Calculated properties

1. VTe4 (C2/c): TM calculated VBM–CBM gap 0.00 eV
2. beta-Ge3N4 (P63/m): EV93 average electronic part of the relative permittivity 4.789, zero-frequency electronic refractive index (directional average) 2.188, signed birefringence (nε − nω) 0.032 [expt.: Ge3N4 (Fd-3m): refractive index = 2.4 (Brillouin scattering combined with laser ultrasonics)]
3. AgAlSn (F-43m): DFT (PBEsol) calculated VBM–CBM gap 0.00 eV
4. LaBi2O4Cl (P4/mmm): PET-OMat-S (machine-learned potential) cell volume per atom 18.4 Å³ per atom
5. Ca2Rh3P (R-3m): PET-OMAD-S (machine-learned potential) Hill shear modulus 51.55 GPa, Hill-averaged Young's modulus 136.3 GPa, elastic tensor component C11 221.4 GPa, elastic tensor component C12 78.60 GPa, elastic tensor component C13 82.02 GPa, elastic tensor component C33 221.6 GPa
6. CaGa2Si2 (P6_3/mmc), on the lattice of CaAl2Si2: DFT (PBEsol) (remark: doubtful) density of electronic states g(E) within roughly 0.2 eV on either side of the Fermi level 0.258 states/eV per atom
7. RbAlSi (P63/mmc): DFT (PBEsol) formation energy from the elements 0.01 eV per atom
8. Ga2AlPAs2 (Cm): MS-PBEl orientationally averaged effective hole mass (harmonic average) 0.206 m_e
9. NiPd2Zn (Fm-3m), on the lattice of NiAu2Zn: HISS net magnetization 0.26 μB per atom
10. HfAlC2 (P4/mmm): DFT (r2SCAN) basal-plane ρe-ph at 300 K 33.88 uOhm cm, phonon resistivity ρph parallel to c at T = 300 K 17.02 uOhm cm, λep 0.851, electron mean free path at 300 K 3.700 nm
11. CdCN2 (I-4m2): DFT (r2SCAN) orientationally averaged effective hole mass (harmonic average) 0.915 m_e
12. AuPSe4 (P-1): r²SCAN+D3(BJ) cell volume per atom 28.6 Å³ per atom
13. LaRhIn2 (Cmcm): SevenNet-l3i5 (machine-learned potential) (remark: without LO-TO splitting) highest optical phonon frequency at Γ 135 1/cm
14. AgBSe2 (I-42d): r²SCAN+SOC formation energy from the elements -0.13 eV per atom
15. SrHgSi (P6_3/mmc): hybrid DFT (HSE06) (remark: without LO-TO splitting) highest optical phonon frequency at Γ 261 1/cm
16. PbGeO4 (I4_1md): DFT (PBEsol) cell volume per atom 11.8 Å³ per atom
17. WAlO4 (Cmmm), +3.6% biaxial strain in the (010) plane: DFT (PBEsol) wavenumber of the lowest-lying optical phonon at the Brillouin zone centre (negative if imaginary) 47.78 1/cm
18. Y2Rh3Al (R-3m): DFT (r2SCAN) cell volume per atom 17.8 Å³ per atom
19. Nowotny–Juza LiZnN: DD-r²SCANH calculated VBM–CBM gap 1.97 eV [expt.: band gap = 1.91 eV (at an unstated temperature)]
20. Zr3IrRhNiAl3 (P-6): TPSS density of electronic states g(E) within roughly 0.2 eV on either side of the Fermi level 0.483 states/eV per atom
21. Zn2HgSbI3 (Pm): DFT (PBEsol) (remark: doubtful: the gap is so narrow that the bands may be inverted) orientationally averaged effective hole mass (harmonic average) 0.109 m_e
22. Tl2H2I3Br (Fmm2): HISS cell volume per atom 33.2 Å³ per atom
23. Sn2TiS3Se3 (P3m1): DD-r²SCANH calculated minimum direct energy gap 1.014 eV
24. Hf2SnS4Se2 (P-3m1), +3.6% shear strain between [0001] and [1-100]: rVV10 E_strain 0.674 meV per atom, τ 0.235 GPa